Calculated properties

Task: estimate the PET-MAD-S 1.6+D3(BJ) (machine-learned potential) result for Ga4PAsBiSb (space group Pm).
Answer: bulk modulus B 57 GPa

Q: What does TM give for Sn2Te3 (space group R-3m) (+3.6% biaxial strain in the (0001) plane, other dimensions held)?
A: The N(E) within ~0.2 eV of E_F is 0.597 states/eV per atom.

Task: estimate the HSE12s result for AgIr2Mg6 (space group P-3m1).
Answer: N(E) within ~0.2 eV of E_F 0.377 states/eV per atom

Task: estimate the SevenNet-l3i5 (machine-learned potential) result for Co2FeHf2 (space group Immm).
Answer: bulk modulus B 173 GPa

Q: What does rVV10+SOC give for Co3W (space group P4/mmm)?
A: The N(E) within ~0.2 eV of E_F is 0.987 states/eV per atom, the maximum site-projected spin moment is 1.703 μB and the largest orbital moment magnitude on any atom is 0.062 μB.

Q: What does DFT-r2SCAN give for thortveitite-type In2Si2O7 (-4.5% biaxial strain in the (010) plane)?
A: The average volume per atom is 11.6 Å3/atom.
Experimentally, unstrained In2Si2O7 (C2/m) has a volume of 11.89 Å³/atom (300 K, diffraction).

Q: What does DFT-PBEsol give for TaNbGe (space group I4/mmm)?
A: The average volume per atom is 17.0 Å3/atom.

Q: What does PET-OMat-S (machine-learned potential) give for Ag2PdY3 (space group P4/mmm)?
A: The frequency of the lowest Γ-point optical mode (negative values denote imaginary frequencies) is 55.96 cm⁻¹.

Task: estimate the DFT-HSE06 result for TiMgCl6 (space group P3).
Answer: calculated energy band gap 2.70 eV

Task: estimate the optPBE-vdW result for SnInCu6 (space group P-6m2) (+1.5% biaxial strain in the (0001) plane, other dimensions held).
Answer: N(E) within ~0.2 eV of E_F 0.320 states/eV per atom, strain-induced change in total energy 3.614 meV atom⁻¹ and average in-plane normal stress (+ tensile, − compressive) 2.736 GPa

Task: estimate the DFT-PBEsol result for TaMg5O6 (space group C2/m) (remark: doubtful: a missing or small moment may come from starting with too little spin, or none).
Answer: calculated energy band gap 0.00 eV

Q: What does DFT (LDA) give for A15 V3Ge (space group Pm-3n)?
A: The average volume per atom is 12.8 Å3/atom.
In experiments on it, the volume is 13.55 Å³/atom (diffraction).